With DFT-LDA, we obtain for orthorhombic Si4CGe3 [Amm2] (pressurized to 12 GPa) a D(E) averaged from about 0.2 eV below to about 0.2 eV above EF of 0.077 states/eV per atom.
Calculations on tetragonal HfRu2Ga [P4/mmm] with rSCAN yield a calculated electronic band gap of 0.00 eV.
With DFT (PBEsol), we obtain for TiCuAl2 [P4/mmm] (on the lattice of ScCuAl2) a D(E) averaged from about 0.2 eV below to about 0.2 eV above EF of 0.527 states/eV per atom and an avg. Fermi velocity vF of 4.255 10⁵ m/s.
Calculations on rhombohedral SrCu2Ga [R-3m] with MACE-MPA-0 (machine-learned potential) yield a formation energy per atom of -0.26 eV/atom.
With hybrid DFT (HSE06), we obtain for tetragonal ordered Cd0.25Hg0.25Zn0.5Te [P-4m2] a formation energy per atom of -0.52 eV/atom.
Calculations on trigonal PbAg2S2 [P-3m1] with hybrid DFT (HSE06) yield a formation energy per atom of -0.28 eV/atom.
With HISS, we obtain for rhombohedral Ga4Al3P3Sb4 [R3m] a calculated minimum direct band gap of 0.502 eV and a directionally averaged hole effective mass (harmonic mean) of 0.222 mₑ.
Calculations on monoclinic Ag2HgGeSSe3 [Cm] (+1% biaxial strain parallel to (001)) with HSE12s yield a calculated electronic band gap of 0.83 eV.
Calculations on hexagonal ZrHf2B6 [P6/mmm] with DFT (PBEsol) yield a formation energy per atom of -1.09 eV/atom.
Calculations on CsAuHgTe2 [Cmme] with vdW-DF-cx yield a mean atomic volume of 35.2 Å³/atom.
With DFT-LDA, we obtain for rhombohedral cadmium metasilicate [R-3] a mean atomic volume of 10.1 Å³/atom. As measured, CdSiO3 (P21/c) has a volume of 12.62 Å³/atom (293 K, diffraction).
Calculations on orthorhombic InAlB2Sb3P [Pmm2] with DFT (r2SCAN) yield a D(E) averaged from about 0.4 eV below to about 0.4 eV above EF of 0.195 states/eV per atom, a largest normal-mode wavenumber at the simulation cell's Brillouin-zone center of 566.9 1/cm and a ΔE_mix vs. Pmm2 InAlB2P4 and Pmm2 InAlB2Sb4 of 34.52 meV per atom.
Calculations on tetragonal ordered Na1.5Li0.5Te [P-4m2] with DFT (PBEsol) yield a directionally averaged hole effective mass (harmonic mean) of 0.599 mₑ, a modulus of rigidity (Hill average) of 10.98 GPa, a VRH-averaged elastic modulus E of 28.17 GPa, a single-crystal elastic constant C11 of 36.94 GPa and a single-crystal elastic constant C12 of 14.12 GPa.
Calculations on rhombohedral Na2SrPbCl6 [R3] (+2.25% [11-20]/[1-100] shear strain) with PET-OMat-S (machine-learned potential) yield a strain energy of 0.396 meV per atom and a shear stress τ of 0.180 GPa.
With DFT-LDA, we obtain for monoclinic InHgBi2P2 [Pm] a D(E) averaged from about 0.2 eV below to about 0.2 eV above EF of 0.396 states/eV per atom.
With SevenNet-0 (machine-learned potential), we obtain for trigonal CuAu2PdIn [P3m1] a lowest Γ-point phonon frequency excluding acoustic modes (imaginary reported as negative) of 24.66 1/cm.
Calculations on monoclinic BaBiBS4 [C2/m] with hybrid DFT (HSE06) yield a calculated electronic band gap of 2.78 eV. In experiments on it, the band gap is 2.34 eV (experimental value quoted from Geng et al.).
Calculations on cubic Zr3TiN [Pm-3m] with DFT (PBEsol) (remark: without LO-TO splitting) yield a highest optical phonon frequency at Γ of 541 1/cm.
Calculations on cubic ScPdSn [F-43m] with PET-OMAD-S (machine-learned potential) yield a modulus of rigidity (Hill average) of 16.58 GPa, a VRH-averaged elastic modulus E of 47.12 GPa, a single-crystal elastic constant C11 of 132.9 GPa, a single-crystal elastic constant C12 of 82.61 GPa, a single-crystal elastic constant C44 of 12.46 GPa and a νH of 0.421.
Calculations on hexagonal CsScS2 [P63/mmc] (pressurized to 3 GPa) with DD-r²SCANH yield a calculated minimum direct band gap of 4.170 eV.
Calculations on tetragonal LaRhGa3 [I4mm] with PET-OMAD-S (machine-learned potential) yield a modulus of rigidity (Hill average) of 21.67 GPa, a VRH-averaged elastic modulus E of 60.04 GPa, a single-crystal elastic constant C11 of 109.1 GPa, a single-crystal elastic constant C12 of 70.79 GPa, a single-crystal elastic constant C13 of 72.52 GPa and a single-crystal elastic constant C33 of 143.5 GPa.
Calculations on orthorhombic sodium bifluoride [Pnnm] with GW (G₀W₀@r²SCAN) yield a calculated electronic band gap of 12.19 eV.
With MACE-MPA-0 (machine-learned potential), we obtain for tetragonal Mo3HfCN3 [P4mm] a formation energy per atom of -0.57 eV/atom.
With DFT-LDA, we obtain for orthorhombic copper carbodiimide [Cmcm] (in the unit cell of NiCN2) a D(E) averaged from about 0.4 eV below to about 0.4 eV above EF of 0.538 states/eV per atom.